Computed values

Co3AlSi5 (P-1), neutral Si-on-Co antisite (next to 1 Al and 7 Si), 36-atom cell | HSE06 hybrid DFT | density of electronic states g(E) within roughly 0.4 eV on either side of the Fermi level 0.253 states/eV per atom
CsClF2 (#58) | DFT (PBEsol) (remark: doubtful) | me* 3.33 m₀
Mg2InBi (#59), substitutional cadmium on the indium site, 1-in-8 replacement | WC (remark: doubtful: it includes the strain energy of another functional's geometry) | substitutional energy 0.01 eV
LiFeSi2O6 (#15), substitutional germanium on the iron site, 1-in-4 replacement | DFT (PBEsol) (remark: not the ground state; doubtful: two programs disagree under PBEsol) | substitutional energy -1.16 eV
CsCl-type NiMn, substitutional tungsten on the manganese site, 6.25% W doping | PBEsol+DMFT | maximum long-time d-shell magnetic moment in the paramagnetic phase 3.679 μ_B | largest instantaneous d-shell magnetic moment 3.804 μ_B
Hf4Zr2CN5 (C2/m), (010) surface, 9.6 Å film | LDA+SOC | density of electronic states g(E) within roughly 0.2 eV on either side of the Fermi level 0.391 states/eV per atom
anti-ReO3-type sodium nitride, substitutional oxygen on the nitrogen site, 1-in-8 replacement | WC | density of electronic states g(E) within roughly 0.4 eV on either side of the Fermi level 0.213 states/eV per atom
AgGaSSe (#24) | HSE06 hybrid DFT | theoretical width of the largest electronic gap close to EF 1.921 eV | theoretical electronic gap between occupied and empty levels 1.921 eV; vs measured: AgGaSSe (alloy, I-42d): band gap 2.33 eV (nanostructure, UV-vis absorption edge extrapolation)
CaAg2GeF8 (#65), (010) slab, 11.4 Å thick film | r2SCAN+SOC | VBM depth below vacuum 6.48 eV
Cd2Sc3Ag (#123) | MACE-MPA-0 (machine-learned potential) | mean atomic volume 21.7 Å³ per atom
Zr10FeSb5 (C2), Hf substituting for Zr (6-fold site), 1 in 20 | HSE06 hybrid DFT (remark: doubtful: the cells may be in different spin or electronic states, so their differences needn't come from the stated change) | spin polarization near EF -4.05 % | total magnetization of the cell 4.911 μ_B
Fe3Ni (#166), (0001) slab, 6.5 Å thick film | HISS | density of electronic states g(E) within roughly 0.2 eV on either side of the Fermi level 0.178 states/eV per atom | spin polarization near EF 7.43 % | largest single-site spin moment (m_max) 3.272 μ_B
FePt2 (I4/mmm), (101) surface, 13.2 Å film | DFT (PBEsol) | net magnetic moment μ 1.23 μB/atom
MnCr2Se4 (P-1), neutral Cr vacancy, 28-atom cell | DFT (PBEsol) (remark: doubtful: the moment doesn't fit the electron count, so bands are partly filled on this k-mesh) | theoretical electronic gap between occupied and empty levels 0.000 eV
HfH2Se2 (#12), (110) slab, 13.2 Å thick film | DFT-LDA (remark: doubtful: it includes the strain energy of another functional's geometry) | surface formation energy 0.42 J/m2
ordered Sn0.2Ge0.6Si0.2 (#1), neutral missing germanium atom (next to 1 Si and 3 Sn), 30-site supercell, all Δμ = 0 relative to the elemental phases | DFT (PBEsol) | defect formation energy 1.07 eV